Computed values

With DFT-PBEsol, we obtain for MoAl2 (I4/mmm) a volume of 15.1 Å^3/atom.
Calculations on ordered ZnSe0.2Te0.8 (I-4m2) with TM yield a calculated minimum direct energy gap of 1.288 eV.
With rVV10, we obtain for C20H16Br2 (P-1) (-0.8% biaxial strain in the (001) plane) a calculated Eg of 2.83 eV.
Calculations on WMo3VC5 (Amm2) (uniaxially strained by +1% along [001]) with DFT-PBEsol yield a DOS near EF (about ±0.2 eV) of 0.383 states/eV per atom, a strain energy Es of 1.309 meV per atom and a uniaxial stress σ (positive in tension) of 5.045 GPa.
With hybrid DFT (HSE06), we obtain for Ca2TeSe2 (I4/mmm) a calculated Eg of 0.93 eV.
When In0.8Ga0.2N (alloy, P63mc) is measured, the band gap is 0.98 eV (film, 10 K, photoluminescence). With DFT-PBEsol, we obtain for ordered In0.8Ga0.2N (I4/m) (uniaxially strained by -0.8% along [100]) a calculated Eg of 0.20 eV.
With PET-MAD-S 1.6+D3(BJ) (machine-learned potential), we obtain for Be3Zn4S5Se2 (R3m) (+2.25% shear deformation between [1-100] and [0001]) a strain energy Es of 1.040 meV per atom and a shear stress of 0.819 GPa.
Calculations on SnNb2O6 (C2/c) (uniaxially strained by -2.4% along [100]) with BEEF-vdW yield a calculated minimum direct energy gap of 1.843 eV.
Calculations on MoRuIrO6 (P-3m1) (at 6 GPa) with rMS-RPBEl (remark: doubtful: the run may have ended in a false, metastable or unconverged electronic or spin state) yield a net spin moment of 0.00 Bohr magnetons per atom.
Calculations on MgGeZnSe3 (P3m1) (pressure: 0.5 GPa) with WC yield a calculated Eg of 0.16 eV.
With HSE12s, we obtain for SnP (Cmc2_1) a calculated minimum direct energy gap of 1.280 eV.
Calculations on TaW3C2N2 (Cm) with SCAN (remark: doubtful: it includes the strain energy of another functional's geometry) yield a ΔEf of -0.48 eV atom⁻¹.
With r2SCAN+rVV10, we obtain for Pb3Si5C6Ge2 (P3m1) a crystal density of 6.374 g/cc, a mean distance to the closest neighbouring atom of 2.056 Å, a length of lattice vector a of 3.217 Å, a c of 28.47 Å and a mean first-shell distance at the Pb site of 2.265 Å.
With HSEsol, we obtain for Ag2CoSnS4 (I-4) ((001) plane strained biaxially by -1%) a calculated Eg of 1.81 eV.
Calculations on GaAl4As4Sb (I-4m2) with DFT-PBEsol yield a volume of 24.1 Å^3/atom.
Calculations on IrCo3Ag3Cu (P-4m2) with DFT-PBEsol yield a length of lattice vector a of 3.852 Å, a c of 7.217 Å, a crystal density of 11.73 g/cc and a mean distance to the closest neighbouring atom of 2.596 Å.
With rVV10, we obtain for C10H12P2 (P-1) a ΔEf of -0.06 eV atom⁻¹.
In experiments on AgGaSe2 (I-42d), the volume is 24.42 Å³/atom (diffraction). Calculations on AgGaSe2 (P-4m2) with SevenNet-0 (machine-learned potential) yield a volume of 25.8 Å^3/atom.
Calculations on LaLiCdAs2 (P3m1) ((0001) plane strained biaxially by -1.5%) with WC yield a conduction-band effective mass of 0.37 m₀.
With HSE06+D3, we obtain for C5FeO5 (C2/c) ((100) plane strained biaxially by -2.4%) a calculated Eg of 4.88 eV.
Calculations on AsSCl (P-1) with MN15 yield a calculated Eg of 4.31 eV.
With DFT-PBEsol, we obtain for Zr5Ga2C3 (R-3m) a volume of 15.9 Å^3/atom.
Calculations on YPt3B2 (P6/mmm) with DFT (r2SCAN) yield a crystal density of 13.69 g/cc, a mean distance to the closest neighbouring atom of 2.424 Å, a length of lattice vector a of 5.407 Å, a c of 3.335 Å and an average nearest-neighbor distance at the 4-coordinate Pt site of 2.284 Å.
With MACE-MPA-0 (machine-learned potential), we obtain for YInOTe2 (P4/nmm) a volume of 27.1 Å^3/atom.